Simulation summary

monoclinic MoB2O6 in P2_1, monoclinic by r2SCAN+rVV10 -> average volume per atom 11.2 Å³/atom
trigonal ThHf2O6 in P-31m, trigonal by PBE0 -> average volume per atom 14.1 Å³/atom
cubic MnInCr4Se8 in F-43m, cubic by r2SCAN meta-GGA -> average volume per atom 22.5 Å³/atom
monoclinic NaNi2O4 in P2_1/m, monoclinic by r2SCAN+U -> average volume per atom 10.9 Å³/atom
tetragonal Ti3Re2AuHg in I4mm, tetragonal by r2SCAN meta-GGA -> average volume per atom 16.2 Å³/atom
Y12O12(CN2)4TeSe in P21/m by r2SCAN meta-GGA -> average volume per atom 15.1 Å³/atom
Cu2Al2HTe4 in C2, no spin by r2SCAN+rVV10 -> average volume per atom 23.8 Å³/atom
orthorhombic Li3VO4 in Pmn2_1, orthorhombic by DFT (PBEsol) -> average volume per atom 10.5 Å³/atom; vs lab value: volume = 10.65 Å³/atom (diffraction)